DFT results

According to r2SCAN meta-GGA, Hf4Ni2S in C2/m has a 5d orbital population per Hf atom (occupied states) of 3.1, a mean energy of the filled hafnium 5d states measured from the Fermi level of -2.35 eV, a 3d orbital population per Ni atom (occupied states) of 8.8, a mean energy of the filled nickel 3d states measured from the Fermi level of -2.47 eV, a 3p orbital population per S atom (occupied states) of 4.4 and a mean energy of the filled sulfur 3p states measured from the Fermi level of -6.17 eV.
At the r2SCAN meta-GGA level, LaMgNi4 in F-43m shows an electric field gradient Vzz at La of 0.00 ×10²¹ V/m², an electric field gradient Vzz at Mg of 0.00 ×10²¹ V/m², an electric field gradient Vzz at Ni of -2.06 ×10²¹ V/m², a ηQ(Ni) of 0.00, an unsigned quadrupole coupling constant (QCC) of Ni of 8.07 MHz and a position of the highest-frequency peak in the nickel NQR spectrum of 4.04 MHz.
At the r²SCAN+rVV10 level, Cs3Tl2MgBr9 in P-3m1 shows a mean atomic volume of 35.3 A^3/atom.
At the r2SCAN meta-GGA level, AlAu3Pd3 in Cmmm, no. 65 shows a colour parameter L* of 80, a redness (a*) of 1, a b* of 5 and a metric chroma C*ab of 5.
At the r2SCAN meta-GGA level, HoCu2Ge2 in I4/mmm shows a hyperbolic bandwidth of 0.00 eV and a mean ε2 over 800–2500 nm (interband only, no Drude term) of 27.
According to r2SCAN meta-GGA, Pt8FeV2 in C2/m, no. 12 has a magnetization M of 0.16 μ_B/atom.
According to r2SCAN meta-GGA, RuV2N in R3m, no. 160 has an Im ε_inter at ħω = 0.5 eV of 49, an Im ε_inter at ħω = 0.75 eV of 66, an Im ε_inter at ħω = 1 eV of 62, an Im ε_inter at ħω = 1.25 eV of 48, an Im ε_inter at ħω = 1.5 eV of 52 and an Im ε_inter at ħω = 2 eV of 49.
According to r2SCAN meta-GGA, Nd3Rh4Sn13 in Pm-3n has a mean atomic volume of 23.2 A^3/atom. When it is measured, the volume is 22.64 Å³/atom (diffraction).
According to r²SCAN+rVV10, Tl5AsTe in P21/m has a mean atomic volume of 32.0 A^3/atom.
According to r2SCAN meta-GGA, FrSb(AsO4)2 in P-3 has an electron eff. mass (ab plane) of 0.54 mₑ and a me* along c of 1.0 mₑ.
According to HSE06 hybrid DFT, FeHf2As2 in P63/mmc, no. 194 has a calculated bandgap energy of 0.00 eV.
According to r²SCAN+rVV10, Zn(NO3)2·2H2O in P21/c has a hydrostatic pressure coefficient of the energy gap of -23.8 meV/GPa, a calculated slope of Eg versus the natural logarithm of volume of 0.76 eV, a calculated volume deformation potential of the minimum direct band gap of 0.45 eV and an inverse volume compressibility of 31.7 GPa.
According to r²SCAN+rVV10, Hf2AsSe2 in R-3m has a N(EF) with SOC of 0.28 per eV per atom.
According to r²SCAN+rVV10 shifted to the HSE06 gap, CsNaAl2Cl8 in R-3 has a direct absorption edge (α = 1 μm⁻¹) of 7.22 eV, a calculated absorption onset relative to the band gap of 0.21 eV, a direct absorption edge (α = 10 μm⁻¹) of 7.89 eV, an α_dir(589 nm) of 0.00 per μm and a theoretical maximum power conversion efficiency of a 0.5 μm thick solar cell from direct absorption of 0.0 %.
At the r2SCAN meta-GGA level, Ga5In2Mg5 in C2/m, no. 12 shows a small-sphere absorption in water over the 400–700 nm range of 5.4 μm²/μm³ and a small-sphere absorption in water over the 700–1350 nm range of 1.7 μm²/μm³.
According to r2SCAN meta-GGA, ScPdPtCu in I-4m2 has a colour parameter L* of 79, a redness (a*) of 3, a b* of 3 and a metric chroma C*ab of 5.
At the r2SCAN meta-GGA level, CrRhAs2 in Pmn21 shows a K0 of 131 GPa.
At the r2SCAN meta-GGA level, Zn6AuCa2 in P-3m1, no. 164 shows an Im ε_inter at ħω = 3 eV of 6.8 and an Im ε_inter at ħω = 5 eV of 4.4.
According to r2SCAN meta-GGA, Sn2Zr6O in P4/mnc, no. 128 has a Zr–O nearest-neighbor distance of 2.25 Å and a Zr–Sn nearest-neighbor distance of 3.05 Å.
At the r2SCAN meta-GGA level, Ga6MgCa2 in P-3m1, no. 164 shows a free-carrier plasma energy without interband screening of 4.93 eV, a minimum unscreened plasma energy over polarizations of 3.74 eV, a lowest plasmon energy of 13.01 eV, a localized surface plasmon resonance quality factor −ε1/ε2 at 633 nm of 0.45, a solar absorptance of an opaque sample of 30 % and a daylight transmission at 10 nm thickness of 20 %.
According to r2SCAN meta-GGA, Ga4Ti2Ho in I4/mmm, no. 139 has an electric field gradient Vzz at Ti of -2.46 ×10²¹ V/m², a ηQ(Ti) of 0.00, an unsigned quadrupole coupling constant (QCC) of Ti of 14.7 MHz, a position of the highest-frequency peak in the titanium NQR spectrum of 3.15 MHz, an electric field gradient Vzz at Ga of -6.55 ×10²¹ V/m² and a ηQ(Ga) of 0.38.
According to r2SCAN meta-GGA, AgSiTeO6 in C2/c, no. 15 has a 5p orbital population per Te atom (occupied states) of 1.3, an occupied Te 5p band centre relative to the VBM of -6.06 eV, a 2p orbital population per O atom (occupied states) of 5.0 and an occupied O 2p band centre relative to the VBM of -3.37 eV.
At the r²SCAN+U+rVV10 shifted to the HSE06 gap level, Na3MnBr6 in C2/c shows a calculated absorption onset relative to the band gap of 0.13 eV, a direct absorption edge (α = 10 μm⁻¹) of 1.65 eV, an α_dir(589 nm) of 15 per μm and a theoretical maximum power conversion efficiency of a 0.5 μm thick solar cell from direct absorption of 21.7 %.
At the r2SCAN meta-GGA level, TlVSe2O8 in C2/m, no. 12 shows an unsigned on-site spin magnetic moment (V, w/ SOC) of 1.51 Bohr magnetons.